DFT results

crystal, symmetry, system, functional, remark, result, experimental value
ScNi₄Zn, F4̄3m, +1.5% isotropic strain within the (001) plane, HSE06, -, volume 13 Å³/atom, -
TiAgGa, P6₃/mmc, +1.5% isotropic strain within the (0001) plane, r²SCAN, -, strain normal to the (0001) plane -1.103 %, -
ZrRuCoGa, F4̄3m, -, r²SCAN, -, bulk modulus 197 GPa, -
C₈H₆F₃NO, P1̄, P = 4.5 GPa, rVV10, -, volume 8 Å³/atom, "C8H6F3NO (P-1) at ambient pressure: volume = 10.30 Å³/atom (150 K, diffraction)"
BaOsGeO₆, P312, under +3.6% shear between [11̄00] and [112̄0], MS-B86bl, -, energy relative to the unstrained cell 3.267 meV/atom; shear stress 1.905 GPa, -
Zn₃Hg₅Se₄Te₄, Cm, P1 atomic arrangement with 58% mixed pairs, r²SCAN, -, formation energy -0.4 eV/atom, -
Zn₅In₂S₈, I4̄m2, -, PBEsol, -, electron effective mass 0.17 m_e, -
cubic Bi₂Sn₂O₇, -, +2% axial strain along [110] at fixed cross-section, M08-SO, -, computed band gap 6.2 eV, "unstrained Bi2Sn2O7 (phase not stated): optical gap = 2.75 eV (Tauc plot, hydrothermal powder, UV-vis diffuse reflectance)"
L12 FePd₃, -, P = 7.5 GPa, r²SCAN, -, density of states within about 0.2 eV of the Fermi level 0.535 states/eV per atom; spin polarisation near the Fermi level -49.86 %; largest spin moment on one atom 3.543 μB, "FePd3 (Pm-3m) at ambient pressure: ordered moment = 3 μB (for Fe, atomically ordered, neutron diffraction)"
AlB2-type ZrB₂, P6/mmm, -3% axial strain along [11̄00] at fixed cross-section, HSEsol, -, "density of states within about 0.2 eV of the Fermi level 0.078 states/eV per atom; energy relative to the unstrained cell 18.89 meV/atom; uniaxial stress, positive in tension -20.71 GPa", -
SrMg₅P₄, P3̄m1, -, TPSS, doubtful: it includes the strain energy of another functional's geometry, formation energy -0.9 eV/atom, -
SrPb₂N₂, P3̄m1, -, r²SCAN, -, computed smallest direct gap 0.679 eV, -
In2SnS5, P1, -, PBEsol+D3, doubtful: it includes the strain energy of another functional's geometry, formation energy -0.4 eV/atom, -
CdZrN2, I41/amd, +0.5% uniaxial strain along [001], HSE06, -, volume 13 Å³/atom, -
SiI₃, R3̄, -, rev-vdW-DF2, -, bulk modulus 8 GPa, -
Pt7Ni, Fm-3m, -, r²SCAN, doubtful, formation energy 0.0 eV/atom, -
MgGa₂SnO₆, P3̄m1, -, LDA, doubtful: it relaxed to a cell whose proportions differ from the given one's by over 8%, electron effective mass 0.20 m_e, -
InB2Al2P5, C2221, -, r²SCAN, -, volume 18 Å³/atom, -
Cs₂CuBiCl₆, I4/mmm, lattice parameters set to Cs₂CuAuCl₆ values, HSE06, -, computed band gap 2.1 eV, -
Cu₄CdSn, C2/m, -, PET-MAD-S 1.6 (machine-learned potential), -, lowest optical phonon at the zone centre (negative if imaginary) 51.71 cm⁻¹, -
InSnCrCl6, P3, -, LDA, -, magnetic moment 0.3 μB/atom, -
FeIrPt₆, I4/mmm, -, SevenNet-0 (machine-learned potential), -, formation energy 0.0 eV/atom, -
TaVPt₂, P4/mmm, lattice parameters set to VCrPt₂ values, PBEsol, -, mean distance to the nearest neighbour 2.623 Å; mean distance from the Ta site to its 12 nearest neighbours 2.715 Å, -
BaSrPt₂Pb₆, Amm2, -, HSEsol, -, density of states within about 0.2 eV of the Fermi level 0.360 states/eV per atom, -
C₁₂H₁₆Cl₄N₂O₆Pt, P1̄, P = 8 GPa, HISS, -, computed smallest direct gap 2.696 eV; hole mass (harmonic mean over directions) 1.612 m_e, -
MgAgZn₂Te₄, Ama2, lattice parameters set to MgAgZn₂Se₄ values, PBEsol, -, bulk modulus 68 GPa, -
Cs₄MgCdGe₂, C2/m, -, PET-MAD-S 1.6+D3(BJ) (machine-learned potential), without LO-TO splitting, highest zone-center phonon 328 cm-1, -
Sc4BiSe3, Cmmm, -, PBEsol, -, volume 21 Å³/atom, -
MnFe3PtNi, Pmm2, -, PBEsol, doubtful, magnetic moment 0.9 μB/atom, -
Ba2Lu2Se5, Ima2, -, r²SCAN, -, formation energy -2.2 eV/atom, -
Mg₂NbSb₃, Cmcm, -, SevenNet-l3i5 (machine-learned potential), without LO-TO splitting, highest zone-center phonon 317 cm-1, -
YFe₂GeP, I4mm, -, TPSS, -, density of states within about 0.2 eV of the Fermi level 0.547 states/eV per atom, -